{"formula": "rhombohedral Al2TaN4H2", "sg": "R-3m", "xc": "r2SCAN", "surface energy γ of the lowest-energy face in its most stable termination [J m⁻²]": 0.08, "work function Φ for the most stable facet and termination [eV]": 2.07}
{"formula": "NbAs", "sg": "Pmmn", "case": "(001) surface", "xc": "r2SCAN", "vacuum work function [eV]": 5.36}
{"formula": "trigonal SrLu2Hf4S12", "sg": "P-31m", "xc": "r²SCAN+rVV10", "K_0 [GPa]": 41}
{"formula": "FeSi-type RuSi", "sg": "P213", "xc": "r²SCANh", "formation energy from the elements [eV per atom]": -0.78, "measured": "RuSi (phase not stated): formation enthalpy = -84.098 kJ/mol"}
{"formula": "monoclinic Li3YIn2S6 (131)", "sg": "C2/m", "case": "atoms: as cut, against: water", "xc": "band alignment (HSE06, as a correction to r²SCAN+rVV10)", "HSE06 driving force for photocatalytic H₂ evolution at pH 7 [eV]": 1.42, "band-edge overpotential for oxygen evolution χ(O₂) at pH 7 (HSE06) [eV]": 0.22, "min(HER margin, OER margin) at pH = 7 from HSE06 [eV]": 0.22}
{"formula": "trigonal In3Ga8CmF36", "sg": "P321", "xc": "r2SCAN", "modulus of elasticity in shear [GPa]": 32, "E [GPa]": 71}
{"formula": "trigonal Cd3Sn2TeI6Br2", "sg": "P-3m1", "xc": "r²SCAN+rVV10", "modulus of elasticity in shear [GPa]": 9, "E [GPa]": 24}
{"formula": "orthorhombic ZrPdHg (210)", "sg": "Pnma", "xc": "the study of adsorption in HSE06+D4 (starting from r²SCAN's structures)", "HSE06-D4 E_ad of H [eV]": -0.70, "energy of adsorption of OH from the D4-corrected HSE06 hybrid functional [eV]": -1.63, "difference in adsorption energies (H minus OH) at the HSE06-D4 level [eV]": 0.93}
{"formula": "monoclinic Ta4Rh9Pt7 (10-1)", "sg": "Pm", "xc": "r2SCAN", "surface energy [J m⁻²]": 2.35}
{"formula": "low cristobalite (SiO2)", "xc": "r2SCAN", "high-frequency dielectric constant ε_∞ (r2SCAN)": 2.20, "measured": "electronic permittivity = 2.2 (along c)"}
{"formula": "CaBe2Ge2-type PrNi2As2 (100)", "case": "spin polarization neglected", "xc": "r2SCAN", "vacuum work function [eV]": 4.01}
{"formula": "tetragonal ScOI", "sg": "P4/m", "xc": "HSE06", "volume [Å³/atom]": 33.6}
{"formula": "monoclinic BaLu2Hf4S12", "sg": "C2/m", "xc": "DD-RSH-CAM with spin-orbit coupling", "theoretical band gap [eV]": 2.89}
{"formula": "orthorhombic CaNiHf2O7", "sg": "Cmcm", "xc": "r²SCAN+rVV10", "formation energy from the elements [eV per atom]": -3.02}
{"formula": "monoclinic Mg21Al2O24", "sg": "C2/m", "xc": "r2SCAN", "net spin moment [μB per atom]": 0.00}
{"formula": "Sr9Bi2Te6", "sg": "P-31m", "xc": "HSE06", "theoretical band gap [eV]": 0.86}
{"formula": "tetragonal K3MoO5", "sg": "P4/nmm", "xc": "r²SCAN+U", "modulus of elasticity in shear [GPa]": 12, "E [GPa]": 31}
{"formula": "tetragonal W2ReGa (001)", "sg": "P4/nmm", "xc": "the study of adsorption in HSE06 (starting from r²SCAN's structures)", "DFT-HSE06 adsorption energy of atomic hydrogen [eV]": -0.68}
{"formula": "tetragonal Mg4As2O (110)", "sg": "I4/mmm", "xc": "r²SCAN+rVV10", "surface energy [J m⁻²]": 1.04}
{"formula": "orthorhombic B2AsP", "sg": "Cmmm", "xc": "r²SCAN+rVV10", "modulus of elasticity in shear [GPa]": 119, "E [GPa]": 279}
{"formula": "OsPt3Sb3As3Te2", "sg": "P21", "xc": "HSE06", "theoretical band gap [eV]": 0.44}
{"formula": "orthorhombic Hf2N2Te", "sg": "Immm", "xc": "r2SCAN", "volume [Å³/atom]": 19.1}
{"formula": "Ca16Y24ZnGe23", "sg": "Amm2", "xc": "r2SCAN", "remark": "the magnetic order is undecided", "net spin moment [μB per atom]": 0.06}
{"formula": "triclinic TlBi15O8F32", "sg": "P1", "xc": "r²SCAN+rVV10", "K_0 [GPa]": 68}